First-principles data

According to DFT (r2SCAN), cubic Cs₂AgRhF₆ (cesium silver rhodium fluoride) (space group Fm3̄m, #225) (remark: without LO-TO splitting) has a highest optical phonon frequency at Γ of 491 cm-1.

According to DFT (PBEsol), rhombohedral ordered In₁.₅Al₀.₅Te₃ (space group R3, #146) has a volume per atom of 30.5 Å^3/atom.

According to r²SCAN+SOC, orthorhombic Ta-V compound Ta₅V (space group Cmmm, #65) has a mean density of states in a window of roughly ±0.2 eV centred on EF of 1.397 states/eV per atom.

At the DFT (PBEsol) level, Cs3RbPb4I12 (space group Pm) shows a volume per atom of 43.3 Å^3/atom.

According to HSE06+D3(BJ), CaAl2S4 (space group R-3m) has a volume per atom of 21.4 Å^3/atom.

According to MACE-MPA-0 (machine-learned potential), MgAgAuGeS4 (space group I-4) has a max. Γ phonon freq. (computed cell) of 323.9 cm-1.

According to PBEsol+D3(BJ), tetragonal Cs₅AgCl₄ (cesium silver chloride) (space group I4/mmm, #139) (ε_[001] = -0.8%, uniaxial) has an E(ε) − E(0) of 0.373 meV/atom and a uniaxial stress σ (positive in tension) of -0.323 GPa.

According to HSE03, orthorhombic Hf₂AlSi₂ (hafnium aluminum silicide) (space group Immm, #71) (biaxially strained by +1.6% in the (010) plane, cell otherwise fixed) has a mean density of states in a window of roughly ±0.2 eV centred on EF of 0.368 states/eV per atom, an E(ε) − E(0) of 9.449 meV/atom and an average in-plane stress (σxx + σyy)/2 (tensile > 0) of 5.429 GPa.

At the optPBE-vdW level, rhombohedral Zn₃S₂Se (space group R3m, #160) ((0001) in-plane biaxial strain of +1.5%) shows a calculated Eg (direct) of 1.377 eV.

According to HSE12, monoclinic TlNaTeBr₄Cl₂ (space group C2, #5) has a polycrystalline transverse sound velocity of 1.016 km/s and a Debye temperature from elastic wave velocities of 102.6 K.

At the DFT (PBEsol) level, Sr2Mg2Zn2Si3Ge (space group C2) (on the lattice of Sr2Mg2Au2Si3Ge) shows a frequency of the lowest Γ-point optical mode (negative values denote imaginary frequencies) of 86.02 cm-1.

According to optPBE-vdW, 4H-germanium (remark: without LO-TO splitting) has a highest optical phonon frequency at Γ of 272 cm-1. Experimentally, Ge (Fd-3m) has a highest zone-centre phonon of 301 cm⁻¹ (Raman spectroscopy).